Cs₂Nb₂O₃N₂ (C2/m) was studied in r2SCAN meta-GGA, where its modulus of rigidity (G) equals 28 GPa and its elastic modulus (E) equals 73 GPa. Ta₃Re₂C₃ (I4/mmm) was studied in r2SCAN meta-GGA, where its modulus of rigidity (G) equals 211.9 GPa and its elastic modulus (E) equals 529 GPa. Within r2SCAN meta-GGA, EuTiO3 (Imma) is found to have a modulus of rigidity (G) of 84 GPa and an elastic modulus (E) of 221 GPa. In the lab, EuTiO3 (Pm-3m) shows a Young's modulus of 280 GPa (from the resonant ultrasound elastic moduli of Li et al.). Li₂EuCd (Fm3̄m) was studied in r2SCAN meta-GGA, where its modulus of rigidity (G) equals 6 GPa and its elastic modulus (E) equals 16 GPa. Within r2SCAN+rVV10, PdTi₂O₆ (P3̄1m) is found to have a modulus of rigidity (G) of 40 GPa and an elastic modulus (E) of 101 GPa. Within r2SCAN meta-GGA, Ti₂CoGa₈ (P4/mmm) is found to have a modulus of rigidity (G) of 47.2 GPa and an elastic modulus (E) of 125 GPa. Within r2SCAN meta-GGA, CuTaS₃ (Pnma) (spin polarisation off) is found to have a modulus of rigidity (G) of 28 GPa and an elastic modulus (E) of 71 GPa. Ba₃AgSi₅ (P6̄2m) was studied in r2SCAN meta-GGA, where its modulus of rigidity (G) equals 43 GPa and its elastic modulus (E) equals 104 GPa. cubic double perovskite Sr₂AlTaO₆ (spin polarisation off) was studied in DFT (PBE), where its modulus of rigidity (G) equals 106 GPa and its elastic modulus (E) equals 262 GPa. Within r2SCAN meta-GGA, Li₆Cd₃As₄ (Pmm2) is found to have a modulus of rigidity (G) of 33 GPa and an elastic modulus (E) of 80 GPa. EuIr₃P (I4mm) was studied in r2SCAN meta-GGA, where its modulus of rigidity (G) equals 78 GPa and its elastic modulus (E) equals 208 GPa. Within r2SCAN meta-GGA, ReNF (P2₁/c) is found to have a modulus of rigidity (G) of 99 GPa and an elastic modulus (E) of 256 GPa.